Calculated properties

trigonal Pb3SnGe4 (P3m1, no. 156) by DFT-PBEsol (remark: without LO-TO splitting) -> top optical phonon 238 cm-1
monoclinic strontium diphosphate (C2/m, no. 12), [001]–[010] shear strain: +2.25% by DFT-PBEsol (remark: without LO-TO splitting) -> top optical phonon 1076 cm-1
monoclinic Al4NbTi3 (Pm, no. 6) by MACE-MPA-0 (machine-learned potential) (remark: without LO-TO splitting) -> top optical phonon 292 cm-1
orthorhombic Pb2Hf2CGe3 (Pmm2, no. 25) by DFT-HSE06 (remark: without LO-TO splitting) -> top optical phonon 615 cm-1
V2MoO8 (Cmm2) by DFT-PBEsol (remark: without LO-TO splitting) -> top optical phonon 970 cm-1
rhombohedral CuSr (R-3m, no. 166), ε = -3% along [0001], all other strain components zero by DFT-r2SCAN (remark: without LO-TO splitting) -> top optical phonon 175 cm-1
η-Ti3N2 (R-3m, no. 166), under an applied pressure of 15 GPa by DFT-HSE06 (remark: without LO-TO splitting) -> top optical phonon 625 cm-1
2H-tungsten disulphide (P63/mmc, no. 194), [11-20]–[0001] shear strain: +3.38% by rVV10 (remark: without LO-TO splitting) -> top optical phonon 419 cm-1; vs observed: WS2 (P63/mmc): highest zone-centre phonon = 438 cm⁻¹ (at 300 K, by infrared reflectance, on a pressed pellet)
cubic AlCoVLi (F-43m, no. 216), biaxially strained by +2.4% in the (001) plane, cell otherwise fixed by DFT-PBEsol (remark: without LO-TO splitting) -> top optical phonon 506 cm-1
zinc-blende copper(II) oxide, uniaxial [110] strain of +2.4% by DFT-PBEsol (remark: without LO-TO splitting) -> top optical phonon 327 cm-1; vs observed: unstrained CuO (monoclinic (tenorite), C2/c): highest zone-centre phonon = 625 cm⁻¹ (powder, 300 K, Raman spectroscopy)
orthorhombic LaGe5 (Immm, no. 71), (100) in-plane biaxial strain of +1.5% by PET-OMat-S (machine-learned potential) (remark: without LO-TO splitting) -> top optical phonon 202 cm-1
trigonal Al3PSb2 (P3m1, no. 156) by DFT-HSE06 (remark: without LO-TO splitting) -> top optical phonon 425 cm-1
tetragonal LaNiGe2Sn (I4mm, no. 107) by DFT-HSE06 (remark: without LO-TO splitting) -> top optical phonon 229 cm-1
tetragonal Ga2InSc2N5 (I4mm, no. 107) by DFT-PBEsol (remark: without LO-TO splitting) -> top optical phonon 696 cm-1
wurtzite gallium(III) nitride, biaxially strained by +3% in the (11-20) plane, cell otherwise fixed by DFT-r2SCAN (remark: without LO-TO splitting) -> top optical phonon 639 cm-1; vs observed: unstrained GaN (P63mc): highest zone-centre phonon = 692 cm⁻¹ (300 K, inelastic x-ray scattering)
BaGa2Se2Te2 (Cccm) by DFT-HSE06 (remark: without LO-TO splitting) -> top optical phonon 267 cm-1
β-HfBaP2O8 by DFT-PBEsol (remark: without LO-TO splitting) -> top optical phonon 1187 cm-1
trigonal Sn3Ge2Si3 (P3m1, no. 156) by DFT-HSE06 (remark: without LO-TO splitting) -> top optical phonon 380 cm-1
orthorhombic Al5InP6 (C222, no. 21) by DFT-HSE06 (remark: without LO-TO splitting) -> top optical phonon 452 cm-1
NbZrW (Imma) by DFT-HSE06 (remark: without LO-TO splitting) -> top optical phonon 325 cm-1
tetragonal PdRuZrSi2 (I-4m2, no. 119) by DFT-HSE06 (remark: without LO-TO splitting) -> top optical phonon 532 cm-1
VTe2 (P-3m1), +1.2% shear strain between [1-100] and [0001] by DFT (LDA) (remark: without LO-TO splitting) -> top optical phonon 292 cm-1
orthorhombic Ge8SiC (Imm2, no. 44), (001) in-plane biaxial strain of -1.2% by DFT-r2SCAN (remark: without LO-TO splitting) -> top optical phonon 516 cm-1
LiAuSi2 (P-6m2) by DFT-PBEsol (remark: without LO-TO splitting) -> top optical phonon 672 cm-1